Computed values

PBE+U run on PbVAlO4 (Cmce) finished: largest local spin magnetic moment μ_spin = 1.890 μB
DFT-LDA run on Mn2AsPTe6, 2D sheet finished: largest local spin magnetic moment μ_spin = 2.017 μB
GGA-PBE run on TiVO4 (I-4m2), uniaxial strain ε = -1.2% along [001] finished: largest local spin magnetic moment μ_spin = 0.970 μB, strain energy = 0.506 meV atom⁻¹, σ_uniaxial (tensile > 0) = -1.168 GPa
PBE+U run on HgNi2P2O8 (Fddd) finished: largest local spin magnetic moment μ_spin = 1.800 μB
PBE+U run on NaCrO2 (C2/m) finished: largest local spin magnetic moment μ_spin = 2.796 μB
GGA-PBE run on AgInV2O6 (P4/mmm), at 8 GPa (remark: doubtful) finished: largest local spin magnetic moment μ_spin = 0.213 μB
DFT-LDA run on RuPdGe (P4/nmm) (remark: doubtful) finished: largest local spin magnetic moment μ_spin = 0.000 μB
GGA-PBEsol run on rutile NiF2 (P42/mnm) finished: largest local spin magnetic moment μ_spin = 1.614 μB [experiment: ordered moment = 2 μB (rutile, for Ni)]
r2SCAN+rVV10 run on rhombohedral CrBr3, -0.5% isotropic strain within the (0001) plane finished: largest local spin magnetic moment μ_spin = 3.040 μB [experiment: unstrained CrBr3 (rhombohedral BiI3 type, R-3): ordered moment = 2.83 μB (for Cr, polarized neutron diffraction)]
GGA-PBEsol run on MnAl2O4 spinel finished: largest local spin magnetic moment μ_spin = 3.817 μB [experiment: ordered moment = 3.91 μB (cubic, for Mn, 4.2 K)]
r²SCAN run on Tl5CrO4 (Pmmn) finished: largest local spin magnetic moment μ_spin = 1.850 μB
PBE+U run on NaMnO2 (P-1), -3.6% isotropic strain within the (001) plane finished: largest local spin magnetic moment μ_spin = 3.748 μB [experiment: unstrained NaMnO2 (P-1): ordered moment = 2.92 μB (for Mn, neutron powder diffraction)]
PBE+U run on MnNiGaO4 (Imma) finished: largest local spin magnetic moment μ_spin = 4.280 μB
r²SCAN run on Ni4VGeO8 (Imm2) finished: largest local spin magnetic moment μ_spin = 1.660 μB
HSE run on A-type Eu2O3 finished: largest local spin magnetic moment μ_spin = 5.912 μB
GGA-PBE run on Fe2Co4InSb (R-3m), strained +4.5% in shear between [11-20] and [1-100] finished: largest local spin magnetic moment μ_spin = 2.926 μB, strain energy = 5.609 meV atom⁻¹, τ_shear = 2.923 GPa
GGA-PBE run on MgY4Co (F-43m) finished: largest local spin magnetic moment μ_spin = 0.000 μB
GGA-PBE run on HfNi12Ga3 (P4/mmm), -1% biaxial strain in the (001) plane finished: largest local spin magnetic moment μ_spin = 0.022 μB
PBE+U run on Cd3Ni3B4O12 (R3) finished: largest local spin magnetic moment μ_spin = 1.810 μB
PBE+U run on Mn3VTaO9 (P21) finished: largest local spin magnetic moment μ_spin = 4.420 μB
r²SCAN run on Rb2LaV2O7 (P-1) finished: largest local spin magnetic moment μ_spin = 0.910 μB
r²SCAN run on LiMn3O6 (Cm) finished: largest local spin magnetic moment μ_spin = 3.680 μB
r²SCAN run on La3VO7 (Cmcm) finished: largest local spin magnetic moment μ_spin = 0.000 μB
r2SCAN+rVV10 run on FeGa2Te4 (P-42m), pressure: 1.5 GPa finished: largest local spin magnetic moment μ_spin = 3.285 μB
GGA-PBE run on Fe3Ni3P2 (C2) finished: largest local spin magnetic moment μ_spin = 2.330 μB
r²SCAN run on NaFeVO4 (Cmcm) finished: largest local spin magnetic moment μ_spin = 3.630 μB
DFT-LDA run on MnP-type FeAs (Pnma) (remark: doubtful: the smearing may have much effect on the result) finished: largest local spin magnetic moment μ_spin = 0.841 μB [experiment: ordered moment = 0.5 μB (MnP type, for Fe, double-helical spin order)]
GGA-PBE run on InCrV2O8 (C2/m), -2% biaxial strain in the (001) plane finished: largest local spin magnetic moment μ_spin = 2.831 μB
r²SCAN run on CoRhF5 (C2/c) finished: largest local spin magnetic moment μ_spin = 2.760 μB
DFT-LDA run on RbFeMo2O8 (P-3m1), uniaxial strain ε = -3% along [1-100] finished: largest local spin magnetic moment μ_spin = 0.892 μB, strain energy = 2.070 meV atom⁻¹, σ_uniaxial (tensile > 0) = 0.210 GPa [experiment: unstrained RbFeMo2O8 (P-3): ordered moment = 3.9 μB (for Fe)]
GGA-PBEsol run on Mg3FeSi2O8 (Pmc21), +1.5% uniaxial strain along [010] finished: largest local spin magnetic moment μ_spin = 3.572 μB, strain energy = 1.724 meV atom⁻¹, σ_uniaxial (tensile > 0) = 3.713 GPa
vdW-DF-cx run on La2TiNiO6 (Fm-3m) finished: largest local spin magnetic moment μ_spin = 1.509 μB [experiment: La2TiNiO6 (P21/c): ordered moment = 2.05 μB (for Ni, 1.5 K, neutron powder diffraction)]